[r2SCAN+U] Bi3V16O32 (P1): E_f = -2.35 eV/atom
[r²SCAN] YZrSb (I4/mmm, No. 139) (remark: the magnetic order is undecided): magnetic moment per atom = 0.11 μB per atom
[HSE06] Rb3(SeH)Se (P2_1/c, No. 14): calculated smallest valence-to-conduction band separation at the same k-point = 2.34 eV, bandgap calculated with spin–orbit coupling (SOC) = 2.30 eV
[r²SCAN] stumpflite (PtSb), (10-10) slab: surface energy γ = 0.61 J/m^2
[RPBE] Pd13Ge2 (P-1), (11-2) surface: E_vac − E_F = 4.84 eV
[HSE06] C6H4N2S4 (P21/c): calculated smallest valence-to-conduction band separation at the same k-point = 2.87 eV
[r²SCAN] neodymium tantalate (P2/c, No. 13): ρ = 8.13 g/cm³, E_hull (compound itself excluded from the hull) = -67 meV atom⁻¹
[r²SCAN] Ta2WSn (221) (P4_2/mmc, No. 131): surface energy γ = 2.40 J/m^2
[HSE06] TmAgW2O8 (P2/c, No. 13): E_f = -2.27 eV/atom
[r2SCAN+rVV10] Ag3MnF7 (P4/mnc) (remark: the magnetic order is undecided): magnetic moment per atom = 0.27 μB per atom
[HSEsol] Cd2SnSiAs4 (I-4, No. 82): calculated smallest valence-to-conduction band separation at the same k-point = 0.92 eV, bandgap calculated with spin–orbit coupling (SOC) = 0.84 eV, ρ = 5.50 g/cm³, E_hull (compound itself excluded from the hull) = 3 meV atom⁻¹
[r2SCAN+rVV10] Hf3SnO8 (P-1): bulk modulus B = 197 GPa
[an optimally tuned hybrid (PBE-based, with a spin-orbit correction)] Bi2Ti4O11 (C2/m): excess of the minimum direct energy gap over E_g as predicted by the optimally tuned hybrid = 0.55 eV
[r²SCAN] Zn3Al2S6 (11-23) (R3, No. 146): surface energy γ = 0.63 J/m^2
[r2SCAN+rVV10] CuPS (Pnma, No. 62): bulk modulus B = 93 GPa
[learned potential, on a structure that it relaxed and DFT didn't] Fe4Ni5 (301) (I4/mmm, No. 139), slab: large: MLIP adsorption energy of O (MLIP-relaxed structure, no DFT relaxation) = -0.624 eV
[r2SCAN+rVV10] Ag2SiTe2Se (010) (Imm2, No. 44): surface energy γ = 0.28 J/m^2
[HSE06 with spin-orbit coupling where it matters, averaged at 300 K, over all directions] CuBS2 (I-42d): average hole effective mass (HSE06) = 0.91 m_e
[r²SCAN] Zr3Mo8SiO32 (201) (C2, No. 5): surface energy γ = 0.57 J/m^2
[r²SCAN] LaPd2Zn2 (I4/mmm): shear modulus of elasticity = 14 GPa, E = 39 GPa
[HSEsol] Cu3AsSe4 (I-42m, No. 121): E_f = -0.25 eV/atom [experiment: formation enthalpy = -150 kJ/mol, or -0.19 eV per atom (at 298 K, by electromotive force measurements)]
[PBEsol] B2 ScRu: shear modulus of elasticity = 59 GPa, E = 157 GPa [experiment: Young's modulus = 155 GPa (B2)]
[PBEsol] Ti5VC5 (C2/m, No. 12): volume = 10.5 Å³/atom
[r²SCAN] Y2Al3Si4 (041) (Cmce, No. 64): surface energy γ = 0.93 J/m^2
[HSE06] YScO3 (Pnma): magnetic moment per atom = 0.00 μB per atom
[r²SCAN] K2SmF5 (Pnma, No. 62): E_f = -3.74 eV/atom
[r²SCAN] Zr2NbB6 (0001) (P6/mmm, No. 191): surface energy γ = 3.46 J/m^2
[r²SCAN] Cs2PtC2 (10-10) (P-3m1, No. 164): E_vac − E_VBM = 1.39 eV
[B3LYP] ScGa3Al8P12 (P1): volume = 21.5 Å³/atom
[r²SCAN] Mg8In7RuF40 (10-1) (C2, No. 5) (remark: perhaps lowered by a distortion): surface energy γ = 0.89 J/m^2
[r²SCAN] Zr2N (P42/mnm): contribution of {001} to the surface area of the equilibrium crystal shape (ECS) = 1.6 %
[the study of doping limits (r2SCAN+rVV10, against HSE06's band edges)] Bi4P2Te3 (P-3m1, No. 164): E_CBM − E_pin for n-type doping = 0.01 eV, p-type Fermi-level pinning energy above the valence-band maximum = 0.30 eV